## potassium platinum sulfide K₂PtS₂ [Immm]
GW (G₀W₀@PBEsol) results
calculated band gap: 2.6 eV

## PtSSe, 2D form, double layer, interlayer rotation 180°, Se–Se eclipsed across the interface
PBE+D3(BJ) results
calculated band gap: 0.7 eV

## InS, sheet, two layers, parallel, S over S
DFT (LDA) results
ionization energy: 6.4 eV

## cobalt [Fm3̄m]
DFT-r2SCAN results
calculated band gap: 0.0 eV
measured: band gap 0 eV (A1, metallic, no gap)

## ordered Mg₀.₂₅Cd₀.₂₅Zn₀.₅S₀.₇₅Te₀.₂₅ [Pmm2], periodic 2/2 multilayer
DFT-PBE results
volume: 25 Å³ per atom

## cobalt nickel silicide CoNiSi₄ [P4/mmm], periodic 1/1 multilayer
DFT-r2SCAN results
volume: 13 Å³ per atom

## TiSSe, 2D form, double layer, interlayer rotation 180°, Se–Se eclipsed across the interface
vdW-DF-cx results
calculated band gap: 0.0 eV

## ordered In₀.₅Ga₀.₅S₀.₅Se₀.₅, 2D form, bilayer, 180° twist, S on top of Ga
DFT (LDA) results
remark: doubtful
ionization energy: 5.5 eV

## WSe2, sheet, two layers, turned 180°, Se over a hollow
rev-vdW-DF2 results
ionization energy: 5.3 eV

## ordered MnCuCdAl₀.₅In₀.₅ [P4mm], periodic 1/1 multilayer
DFT (LDA) results
remark: doubtful: it includes the strain energy of another functional's geometry
formation energy: 0.1 eV per atom

## MoSSe [P6₃mc]
HSE06@PBE results
calculated band gap: 1.1 eV
measured: MoSSe (P3m1): optical gap 1.78 eV (film, 1 layer, 0 K, photoluminescence of the neutral exciton)

## TiWAl₂Co₂ intermetallic [Imm2], periodic 1/1 multilayer
EAM (force field) results
remark: doubtful: it relaxed to a cell whose proportions differ from the given one's by over 8%
bulk modulus: 145 GPa

## CaCl2-type CaBr2 [Pnnm]
DFT-r2SCAN results
density: 3.344 g/cm³
mean distance to the nearest neighbour: 2.900 Å
lattice constant a: 6.591 Å
lattice constant b: 6.934 Å
lattice constant c: 4.344 Å
mean distance from Br to its 3 nearest neighbours: 2.905 Å
measured: density 3.353 g/cm³ (orthorhombic, 298 K), a = 6.584, b = 6.871, c = 4.342 Å (diffraction, on the paper's own axes)

## Cu2TaNbO6 [R32], 2 + 2 superlattice
DFT (LDA) results
calculated band gap: 0.5 eV

## MoTe2, sheet, two layers, parallel, Te over a hollow
DFT-r2SCAN results
remark: doubtful
electron affinity: 3.9 eV

## zirconium chromium nitride ZrCrN₂ [P4/mmm]
PET-OMat-S (machine-learned potential) results
bulk modulus: 202 GPa